At the DFT-r2SCAN level, cubic CsNaHfF$_6$ [F-43m] shows a cell volume per atom of 18.6 Å3/atom.
At the phonons alone in PBEsol, at 300 K level, SrPt3AlSi [P-6m2] shows an electron MFP at 300 K of 8.4 nm.
At the DFT-r2SCAN level, tetragonal SrCu$_2$Ge$_2$ [I4/mmm] shows a net magnetization of 0.00 μ_B/atom.
According to r2SCAN+rVV10 with independent particles and r2SCAN+rVV10's gap, where absorption reaches 1 per μm, rhombohedral InAlSb$_2$ [R3m] has an optical absorption edge taken at α = 1 μm⁻¹ of 1.09 eV.
At the r2SCAN+rVV10 level, rhombohedral rubidium lead trichloride [R3c] (remark: without LO-TO splitting) shows a maximum zone-center phonon frequency (no LO-TO splitting) of 249 cm-1.
At the r2SCAN+rVV10 level, orthorhombic BaPdO$_2$ [Cmcm] (remark: without LO-TO splitting) shows a maximum zone-center phonon frequency (no LO-TO splitting) of 541 cm-1.
According to DFT-HSE06, Pb2ZnF6 [I4/mmm] has a calculated min. direct gap of 6.20 eV.
At the DFT-r2SCAN level, niobium indium carbide MAX phase [P6$_3$/mmc] shows a r2SCAN plasma frequency of 4.24 eV, a r2SCAN square-wire resistivity ρ (w = 8 nm, T = 300 K) of 32.9 uOhm cm, a r2SCAN electron-phonon resistivity at 77 K in the Ziman approximation of 2.84 uOhm cm, a phonon-limited temperature coefficient of resistivity α (300 K) of 0.40 % per K, an electron transport lifetime τ$_{tr}$ at 300 K (Drude model, r2SCAN) of 11.3 fs and a resistivity anisotropy ρ$_{max}$/ρ$_{min}$ (r2SCAN) of 2.06.
At the DFT-PBEsol level, cubic CdIn$_3$Sb$_4$ [P-43m] shows a cell volume per atom of 34.1 Å3/atom.
According to DFT-r2SCAN, the (001) face of orthorhombic MoNiB$_2$ [Pnma] (spin polarisation off) has a surface energy σ of 2.53 J m⁻².
At the PBEsol, Reuss's bound at 300 K level, tetragonal PrB$_2$C$_2$ [I4/mcm] shows a Reuss-averaged bulk modulus at 300 K (PBEsol) of 153 GPa.
According to DFT-r2SCAN, monoclinic Ti$_2$SeS$_2$ [C2/m] has a cell volume per atom of 18.6 Å3/atom.
At the r2SCAN+D4 level, triclinic iodine trichloride [P-1] shows a net magnetization of 0.00 μ_B/atom.
At the isotropic Eliashberg theory in r2SCAN level, rhombohedral ScTiN$_2$ [R-3m] shows a T$_c$ (iso. Eliashberg, r2SCAN) of 1.9 K.
Experimentally, LiMgVO4 (Cmcm) has a band gap of 3.43 eV (powder, UV-Vis diffuse reflectance). At the DFT-HSE06 level, orthorhombic LiMgVO$_4$ [Imma] shows a calculated bandgap energy of 4.91 eV.
According to DFT-r2SCAN, YIrP [P63/mmc] has a cell volume per atom of 18.9 Å3/atom.